Calculated properties

At the MACE-MPA-0+D3(BJ) (machine-learned potential) level, HfNiGe (F-43m) shows a volume per atom of 16 A^3/atom.
According to SCAN, MgCdZn2Si2O8 (C2) has an electron effective mass m* of 0.36 m_e.
According to PBE+U, SrNiC2O6 (R-3m) has a volume per atom of 12 A^3/atom.
At the LDA level, Ge2Ga2Te5 (P-3m1) shows a softest optical mode frequency at q = 0 (negative if unstable) of -45.98 cm-1.
At the r²SCAN level, a freestanding sheet of PbSb2Te4 shows a calculated energy band gap of 1.0 eV.
According to Tersoff (force field), B3 ZnO (+3% uniaxial strain along [111]) has a softest optical mode frequency at q = 0 (negative if unstable) of 641.8 cm-1.
At the GGA-PBE level, NaWOH3 (P-1) shows a ΔHf of -0.4 eV/atom.
At the EAM (force field) level, AgCu11Al4 (P-4m2) (+1% biaxial strain in the (001) plane) (remark: doubtful: it relaxed to a cell whose proportions differ from the given one's by over 8%) shows a strain energy Es of 0.323 meV per atom and an average in-plane normal stress (+ tensile, − compressive) of 0.384 GPa.
According to GGA-PBEsol, ordered Sn0.5Si0.5O2 (P2_1) has a d_min(Sn–first shell) of 1.938 angstrom and a maximum first-shell Sn–neighbour separation r_max of 2.181 angstrom.
According to GGA-PBE, SrPbZrTiO6 (F-43m) (+3.6% biaxial strain in the (001) plane, other dimensions held) has a strain energy Es of 37.30 meV per atom and an average in-plane normal stress (+ tensile, − compressive) of 11.34 GPa.
According to GGA-PBEsol, Ni2B (I4/mcm) has a volume per atom of 8 A^3/atom. When it is measured, the volume is 8.82 Å³/atom (diffraction).
According to r²SCAN, cubic PbHfO3 (started as Pmmm) has a ΔHf of -2.7 eV/atom.
At the PET-OMat-S (machine-learned potential) level, In2Ga2SbAs3 (R3m) shows a ΔHf of -0.2 eV/atom.
At the GGA-PBE level, InGa4P3As2 (R3m) (+3% uniaxial strain along [0001]) shows a length of lattice vector a of 3.997 angstrom, a lattice constant c of 51.00 angstrom, a crystal density of 4.493 g/cc, an average nearest-neighbor distance of 2.464 angstrom, a d_min(P–first shell) of 2.431 angstrom and a maximum first-shell P–neighbour separation r_max of 2.618 angstrom.
At the GGA-PBEsol level, ordered InP0.125As0.875 (I-42m) (+1.5% biaxial strain in the (110) plane) shows a strain perpendicular to the (110) plane of -1.071 %.
According to HSE, KCuH2O2 (C2) has a calculated lowest direct bandgap of 4.531 eV.